## Li5NBr2 (space group Immm)
DFT-r2SCAN results
volume: 17.0 Å³ per atom

## Yb2AgRu3Si4 (space group C222)
DFT-r2SCAN results
volume: 16.9 Å³ per atom

## RhCu2 (space group I4/mmm)
PBEsol+SOC results
density of states within about 0.2 eV of the Fermi level: 1.039 states/eV per atom

## SnSi3 (space group P2/m)
DFT-PBEsol results
volume: 23.2 Å³ per atom

## Sn2CuIn (space group P4/mmm)
WC results
remark: doubtful
mean Fermi velocity: 10.56 10⁵ m/s

## MgZrRu4 (space group F-43m), +3% biaxial strain in the (001) plane
DFT (LDA) results
density of states within about 0.2 eV of the Fermi level: 1.076 states/eV per atom
energy relative to the unstrained cell: 13.21 meV/atom
mean in-plane stress, positive in tension: 4.907 GPa

## KLiGeCl6 (space group F-43m)
DFT-PBEsol results
formation energy: -1.29 eV per atom

## HfPdIn (space group Cmcm)
DFT-HSE06 results
density of states within about 0.2 eV of the Fermi level: 0.447 states/eV per atom

## Cd2In2O5 (space group R3m), on the lattice of Zn2In2O5
sX-LDA results
computed smallest direct gap: 1.873 eV

## Sr2La2O2S3 (space group C2/m)
DFT-PBEsol results
remark: doubtful
hole mass (harmonic mean over directions): 1.586 m_e

## VCoSi (space group P63mc)
TM results
remark: doubtful: it includes the strain energy of another functional's geometry
formation energy: -0.59 eV per atom

## Cd2HgZn2S5 (space group R3m)
DFT-HSE06 results
computed band gap: 1.69 eV

## MgSnO3 (space group C2/m)
DFT (LDA) results
computed smallest direct gap: 2.251 eV

## Zn2InAl2 (space group I4/mmm)
DFT-r2SCAN results
lattice constant a: 3.982 Å
lattice constant c: 11.55 Å
density: 5.432 g/cm³
mean distance to the nearest neighbour: 2.623 Å

## Ti4Co2Al3Ga3 (space group I4/mmm)
DFT-HSE06 results
computed band gap: 0.00 eV

## NbW2Mo5 (space group I4/mmm)
DFT-HSE06 results
remark: doubtful: it includes the strain energy of another functional's geometry
formation energy: -0.07 eV per atom

## AuAg3 (space group Pmm2)
HSE12s results
density of states within about 0.2 eV of the Fermi level: 0.213 states/eV per atom
mean Fermi velocity: 13.02 10⁵ m/s

## Ba2Sb (space group I4/mmm)
DFT-PBEsol results
density: 5.364 g/cm³
mean distance to the nearest neighbour: 3.518 Å
lattice constant a: 5.114 Å
lattice constant c: 18.77 Å
mean distance from the Sb site to its 9 nearest neighbours: 3.633 Å
lab value: density = 5.23 g/cm³ (La2Sb type, X-ray diffraction), a = 5.22, c = 18.46 Å (La2Sb type, X-ray diffraction)

## Ba3MgO (space group Pm-3m), +2% biaxial strain in the (001) plane
DFT-PBEsol results
lowest optical phonon at the zone centre (negative if imaginary): -51.68 cm⁻¹

## Ca4SbAs (space group P4/mmm)
DFT-PBEsol results
lowest optical phonon at the zone centre (negative if imaginary): 96.11 cm⁻¹
resistivity from phonons at 300 K (in the basal plane): 21.77 μΩ cm
resistivity from phonons at 300 K (along c): 21.52 μΩ cm
electron-phonon coupling constant λ: 0.162
electrons' mean free path at 300 K: 12.30 nm

## D019 WCo3, -1% uniaxial strain along [0001]
EAM (force field) results
remark: without LO-TO splitting
highest zone-center phonon: 307 cm⁻¹

## VAu5 (space group P4/mmm)
DFT (LDA) results
remark: not the ground state; doubtful
density of states within about 0.2 eV of the Fermi level: 0.668 states/eV per atom

## tetragonal potassium azide (space group I4/mcm)
vdW-DF-cx results
volume: 16.5 Å³ per atom
lab value: volume = 16.62 Å³/atom (diffraction)

## LuSeO3F (space group P21/m), on the lattice of InSeO3F
DFT-HSE06 results
mean distance to the nearest neighbour: 1.824 Å
mean distance from the Lu site to its 7 nearest neighbours: 2.215 Å